First-principles data

hexagonal NbMoN<sub>2</sub> (11-20) surface (P-6m2, no. 187), 4.3 Å film by DFT-PBE → theoretical band gap 0.00 eV
high quartz (silica) by PBE+D3(BJ) → theoretical band gap 5.64 eV; vs experiment: SiO2 (amorphous, fused silica): band gap = 9.0 eV (298 K)
CdCl2 (R-3m), sheet, 2 layers by SCAN → theoretical band gap 4.38 eV; vs experiment: bulk CdCl2 (R-3m): band gap = 6.4 eV (single crystal, near-normal-incidence reflectance)
CaCd2Sb2 (C2/m) by r²SCAN+rVV10 → theoretical band gap 0.56 eV
monoclinic TiZr<sub>2</sub>SiO<sub>8</sub> (C2/m, no. 12) by GW (G₀W₀@PBEsol) → theoretical band gap 3.11 eV
LuBi, (001) film, about 12 Å thick, with As for the outermost Bi by DFT-PBE → theoretical band gap 0.00 eV
rhombohedral InAlP<sub>2</sub> (11-20) surface (R3m, no. 160), 6.0 Å film by hybrid DFT (HSE06) → theoretical band gap 1.35 eV; vs experiment: In0.5Al0.5P (zincblende random alloy, F-43m): smallest direct gap = 2.6 eV (film, low-temperature optical absorption)
trigonal Al<sub>2</sub>AsSb (11-20) surface (P3m1, no. 156), 10.4 Å film by DFT-PBEsol → theoretical band gap 1.04 eV
ferroelectric sodium nitrite by DFT-PBEsol → theoretical band gap 2.35 eV; vs experiment: optical gap = 3.14 eV (293.15 K, optical absorption edge)
GeTe (germanium telluride), film with its surfaces parallel to the (10-10) planes, about 7 Å thick, with Se for the outermost Te by HSEsol (remark: doubtful: the step to a band edge, which was taken from another method's bands, may not hold here) → theoretical band gap 0.00 eV
cubic Cd<sub>4</sub>SeS<sub>3</sub> (P-43m, no. 215) by DFT-PBE → theoretical band gap 0.87 eV
orthorhombic SiSeS (I2<sub>1</sub>2<sub>1</sub>2<sub>1</sub>, no. 24) by DFT (r2SCAN) → theoretical band gap 2.82 eV
cubic Si<sub>3</sub>Ge<sub>5</sub> (P-43m, no. 215) by HSE06@PBE → theoretical band gap 0.93 eV
Ge3SSeTe (P3m1) by DFT-PBE → theoretical band gap 0.39 eV
hexagonal magnesium diboride (11-20) surface, 7.7 Å film by DFT-PBE → theoretical band gap 0.00 eV; vs experiment: bulk MgB2 (P6/mmm): band gap = 0 eV (a metal, no gap)
SrBiSbO6 (P312), (11-20) surface, 8.2 Å film by HSE06@PBE → theoretical band gap 2.59 eV
2H-tungsten ditelluride, 2D form, 2 layers by rev-vdW-DF2 → theoretical band gap 0.99 eV; vs experiment: WTe2 (1T' monolayer, Pmn21): band gap = 0.06 eV (monolayer, film, ARPES)
GeSb2SeTe3 (R3m), sheet, 2 layers by r²SCAN+rVV10 (remark: doubtful: so small a gap may close between the k-points) → theoretical band gap 0.07 eV
tetragonal MgZnO<sub>2</sub> (110) surface (P4/mmm, no. 123), 4.2 Å film by PBE+D4 → theoretical band gap 1.25 eV; vs experiment: MgZnO2 (alloy, P63mc): band gap = 4.5 eV (film)
tetragonal AgCoAl (110) surface (I4mm, no. 107), 12.2 Å film by DFT-PBE → theoretical band gap 0.00 eV
rhombohedral In<sub>2</sub>SeS (R3m, no. 160), 2D form, 2 layers by HSE06@PBE → theoretical band gap 1.85 eV
tetragonal InGa<sub>2</sub>P<sub>3</sub> (100) surface (I-4m2, no. 119), 3.9 Å film by HSE06@PBE → theoretical band gap 2.35 eV
orthorhombic PbF<sub>2</sub> (lead fluoride) (P2<sub>1</sub>2<sub>1</sub>2<sub>1</sub>, no. 19), (001) face, 12.1 Å film by DFT-PBEsol → theoretical band gap 4.12 eV; vs experiment: bulk PbF2 (phase not stated): band gap = 5.8 eV (300 K)
tetragonal In<sub>3</sub>GaTe<sub>4</sub> (100) surface (I-42m, no. 121), 12.4 Å film by DFT-PBE → theoretical band gap 0.29 eV
orthorhombic TaNbO<sub>5</sub> (Pmn2<sub>1</sub>, no. 31) by DFT-PBEsol → theoretical band gap 2.06 eV
B3 zinc oxide by TPSS → theoretical band gap 0.68 eV; vs experiment: band gap = 3.27 eV (zinc blende)
PbHgSSe (P3m1) by hybrid DFT (HSE06) → theoretical band gap 1.13 eV
tetragonal GeAlAsSe (110) surface (P4/mmm, no. 123), 5.5 Å film by DFT-PBE → theoretical band gap 0.00 eV
tetragonal ScIn<sub>3</sub>Te<sub>4</sub> (100) surface (I-42m, no. 121), 4.1 Å film by DFT-PBE → theoretical band gap 0.68 eV
rhombohedral MnBi<sub>2</sub>Se<sub>2</sub>Te<sub>2</sub> (R-3m, no. 166) by PBE+D3(BJ) → theoretical band gap 0.47 eV
tetragonal Sc<sub>2</sub>PdPtSb<sub>2</sub> (P-4m2, no. 115) by hybrid DFT (HSE06) → theoretical band gap 0.53 eV
tetragonal CdSnHg<sub>2</sub>S<sub>4</sub> (P4/mmm, no. 123) by DFT (r2SCAN) → theoretical band gap 0.00 eV